Al7As3N2P2 (#160) / MS0 (remark: doubtful: the gap is so narrow that the bands may be crossed or inverted) / calculated smallest direct gap 0.048 eV
Al3GaP2Sb2 (#8), +3% equibiaxial strain in (001) / DD-r2SCANH / calculated smallest direct gap 0.927 eV
powellite (CaMoO4), under +6.75% shear between [110] and [001] / rSCAN / calculated smallest direct gap 3.845 eV; vs experiment: unstrained CaMoO4 (I41/a): band gap 3.87 eV (powder, optical band gap)
W3S4Se2 (P3m1) / r2SCAN+D3(BJ) / calculated smallest direct gap 1.089 eV